We ran GFN1-xTB (tight binding) on SnSi₄C₂Ge₃ in No. 8 (uniaxially strained by -2% along [001]) and found that its average volume per atom is 17.5 Å³/atom.

When WMo₅N₆ in No. 12 is calculated with r²SCAN, the average volume per atom is 10.0 Å³/atom.

We ran PBE on CsCl-type rhodium aluminide (remark: doubtful) and found that its density of electronic states g(E) within roughly 0.2 eV on either side of the Fermi level is 0.257 states/eV per atom.

We ran PBEsol on Ge₃Hf₃N₈ in No. 6 and found that its computed smallest direct gap is 1.620 eV.

We ran PBEsol on rutile CrO2 in P42/mnm (+0.5% uniaxial strain along [001]) and found that its average lateral strain is -0.162 %.

We ran GW (G₀W₀@PBE) on ZrPtS4 in P2/m (+2.4% uniaxial strain along [010]) and found that its computed Eg is 1.19 eV.

We ran r2SCAN+D3(BJ) on TaWS₄ in No. 164 and found that its enthalpy of formation is -1.10 eV per atom.

In experiments on Si3N4 (Fd-3m), the formation enthalpy is -776 kJ/mol (powder, oxide melt drop solution calorimetry). When γ-silicon nitride is calculated with PBE, the enthalpy of formation is -1.09 eV per atom.